Cu3Mo2O9 (Pnma): calculated and measured properties

Volume. In the lab it is 13.74 Å³/atom (diffraction). Calculations give 13.87 Å³/atom with r2SCAN+U, 13.42 Å³/atom with r2SCAN+U+rVV10 and 13.85 Å³/atom with r²SCAN.